Pb$_{5}$Se$_{4}$Te (space group R3m), lattice fixed to that of Hg$_{5}$Se$_{4}$Te | HSE06 | theoretical band gap 0.33 eV
WAlO4 (space group C2/m), +1.5% shear strain between [100] and [010] | HSE06 | theoretical band gap 2.34 eV
MgZrIrIn (space group F-43m) | HSE06 | theoretical band gap 1.11 eV
Sb$_{2}$S$_{2}$Se (space group R-3m) | HSE06+D3(BJ) | theoretical band gap 0.69 eV [experimental value: Sb2S2Se (alloy, Pnma): band gap = 1.42 eV (film, optical transmission)]